antimony trisulfide [P2$_{1}$/m, monoclinic] by rVV10 => volume 26.3 Å³/atom [measured: Sb2S3 (Pnma): volume = 24.25 Å³/atom (173 K, diffraction)]
BaCu2P4 [I4/mmm] by DFT (r2SCAN) => volume 18.9 Å³/atom